Al₆TeSe₅ (C2/m)
functional: r²SCAN+rVV10
remark: doubtful: it includes the strain energy of another functional's geometry
E_f: -0.40 eV atom⁻¹

BaGe₂O₅ (barium digermanate) (C2/c)
functional: DFT-PBEsol
lowest Γ-point phonon frequency excluding acoustic modes (imaginary reported as negative): 21.90 cm-1
mean high-frequency relative permittivity: 4.162
direction-averaged n(0): 2.040

magnesium aluminum boride (MgAl₂B₆) (R3̄m)
functional: DFT (LDA)
E_f: -0.14 eV atom⁻¹

ScNbO4 (Pnc2)
functional: DFT-PBEsol
remark: doubtful
hole conductivity effective mass (directional harmonic mean): 2.763 m₀

YLuGa2Te6 (Cm)
functional: rVV10
remark: doubtful: the gap is so narrow that the bands may be inverted
CBM effective mass: 0.36 m₀

ordered Ge₀.₇₅Sn₀.₂₅ (C2/m)
functional: DFT (r2SCAN)
D_calc: 5.426 g/cm³
nearest-neighbor distance averaged over all atoms: 2.499 angstrom
length of lattice vector a: 13.86 angstrom
b lattice parameter: 4.170 angstrom
unit-cell edge length c: 7.236 angstrom
conventional unit cell angle β: 99.93 deg

intermetallic Mg₃ZrIr₄ (P4/mmm)
functional: PBEsol+SOC
remark: doubtful: it includes the strain energy of another functional's geometry
E_f: -0.49 eV atom⁻¹

ordered PbZr₀.₅Hf₀.₅O₃ (R3m)
functional: DFT (r2SCAN)
volume per atom: 14.6 Å^3/atom

ZrTi2NbGe2 (P4mm)
functional: DFT-PBEsol
elastic stiffness c33: 306.5 GPa
elastic stiffness c44: 81.04 GPa
direction-averaged ω_p: 3.595 eV
in-plane Drude plasma frequency: 4.002 eV
Drude plasma frequency for light polarized along c: 2.599 eV
direction-averaged resistivity scaling figure of merit (ρ_0λ): 13.05 10⁻¹⁶ Ω m²

KAgPtF6 (P312)
functional: PET-MAD-S 1.6+D3(BJ) (machine-learned potential)
lowest Γ-point phonon frequency excluding acoustic modes (imaginary reported as negative): -37.52 cm-1

Ba2Rh2Zn (R-3m)
functional: DFT-PBEsol
elastic stiffness c11: 96.96 GPa
elastic stiffness c12: 35.10 GPa
elastic stiffness c13: 3.91 GPa
elastic stiffness c33: 26.52 GPa
elastic stiffness c44: -2.08 GPa

rubidium lithium tungsten oxide (RbLiWO₄) (I4̄)
functional: DFT (r2SCAN)
remark: doubtful
hole conductivity effective mass (directional harmonic mean): 4.558 m₀

Ba₂Pt₂SnSbGe₄ (Amm2)
functional: DFT-PBEsol
E_f: -0.70 eV atom⁻¹

Mo₃AsP₂ (P6̄m2)
functional: hybrid DFT (HSE06)
volume per atom: 14.6 Å^3/atom

intermetallic ScAuAg (I4mm)
functional: PET-OMat-S (machine-learned potential)
volume per atom: 18.8 Å^3/atom

YAlO3 (P63cm)
functional: DFT-PBEsol
volume per atom: 11.6 Å^3/atom
measured: YAlO3 (P63/mmc): volume = 12.34 Å³/atom (diffraction)

intermetallic MnZn₁₂ (Im3̄), constrained to the MnAl₁₂ lattice
functional: SevenNet-l3i5 (machine-learned potential)
lowest Γ-point phonon frequency excluding acoustic modes (imaginary reported as negative): 44.75 cm-1

lead germanide (PbGe₁₃) (I4̄m2)
functional: PET-OMat-S (machine-learned potential)
E_f: 0.06 eV atom⁻¹

TiCu3 (Pm-3m)
functional: MACE-MPA-0 (machine-learned potential)
E_f: 0.09 eV atom⁻¹

quaternary Heusler MnCoNiAl
functional: PBEsol+DMFT
maximum long-time d-shell magnetic moment in the paramagnetic phase: 3.392 μ_B
largest instantaneous d-shell moment m_inst: 3.577 μ_B

Al₂Te₃ (aluminum telluride) (Cm)
functional: DFT-PBEsol
volume per atom: 31.2 Å^3/atom

intermetallic Mg₄LaY (F4̄3m), -1.5% (110) biaxial strain
functional: PET-MAD-S 1.6 (machine-learned potential)
lowest Γ-point phonon frequency excluding acoustic modes (imaginary reported as negative): 82.69 cm-1

Sb2Se2Te (R3m), -1.2% uniaxial strain along [1-100]
functional: r²SCAN+D3(BJ)
lowest Γ-point phonon frequency excluding acoustic modes (imaginary reported as negative): 45.43 cm-1

iridium rhodium silicide (Ir₅RhSi₄) (C2/m), +2.4% (001) biaxial strain
functional: DFT (r2SCAN)
lowest Γ-point phonon frequency excluding acoustic modes (imaginary reported as negative): 70.49 cm-1